First-principles data

Within DFT (PBEsol), RhSn2 in I4/mcm is found to have a volume of 19.4 Å³/atom. In experiments on it, the volume is 19.37 Å³/atom (diffraction). Mg2Hg5S7 in R3m was studied in PET-OMAD-S (machine-learned potential), where its volume equals 24.5 Å³/atom. Within DFT (LDA), anti-CdCl2-type Y2C (+1.6% biaxial strain parallel to (0001)) is found to have a volume of 22.0 Å³/atom. In experiments on unstrained Y2C (R-3m), the volume is 22.71 Å³/atom (diffraction). Within WC, ZnCd2Se3 in P3m1 is found to have a volume of 26.5 Å³/atom. Within PET-OMat-S (machine-learned potential), Na2LiInBr2Cl4 in P1 is found to have a volume of 27.8 Å³/atom. AlB5P5As in Pm (+2% uniaxial strain along [010]) was studied in GFN1-xTB (tight binding), where its volume equals 13.8 Å³/atom. PbS in P21/m was studied in PET-OMAD-S (machine-learned potential), where its volume equals 28.8 Å³/atom. Experiment gives PbS (Fm-3m) a volume of 26.15 Å³/atom (diffraction). Al3Se2S2 in C2/m was studied in r2SCAN+D3(BJ), where its volume equals 18.6 Å³/atom. Sr3ZnAl3Si2 in P-62m was studied in TM, where its volume equals 22.4 Å³/atom. Within optB88-vdW, V3Mo2Ru in P4/mmm is found to have a volume of 14.1 Å³/atom. Pb6Se3TeS2 in C2/m was studied in DFT (r2SCAN), where its volume equals 29.4 Å³/atom. Within PET-OMat-S (machine-learned potential), AuAsTe4 in C2/m (P = 1.5 GPa) is found to have a volume of 26.7 Å³/atom. Ag2ZrF6 in P-31m was studied in SevenNet-l3i5 (machine-learned potential), where its volume equals 16.7 Å³/atom. Within DFT (PBEsol), AgIr2CuAl4 in P4mm is found to have a volume of 13.9 Å³/atom. Within hybrid DFT (HSE06), GeSe2 in P41212 is found to have a volume of 28.4 Å³/atom. BaMg2Ag4 in I4/mmm was studied in r2SCAN+rVV10, where its volume equals 21.9 Å³/atom. MgPt2In in Pmm2 was studied in HISS, where its volume equals 16.5 Å³/atom. Within DFT (r2SCAN), CuAuMg6Zn4 in Imm2 is found to have a volume of 17.0 Å³/atom. Within hybrid DFT (HSE06), Hf3TaO in Pm-3m is found to have a volume of 17.5 Å³/atom. As4Se4I3Br in Cm was studied in r2SCAN+D3(BJ), where its volume equals 29.6 Å³/atom. NaLi3B2F10 in C2/m (+1% biaxial strain in the (001) plane) was studied in PET-OMat-S (machine-learned potential), where its volume equals 11.5 Å³/atom. Within DFT (PBEsol), TaPd in P4/mmm is found to have a volume of 15.8 Å³/atom. Within PET-OMAD-S (machine-learned potential), Ru3Zr2Si in P-3m1 is found to have a volume of 15.3 Å³/atom. Within DFT (r2SCAN), In2Ga2As3P in C2 is found to have a volume of 24.8 Å³/atom.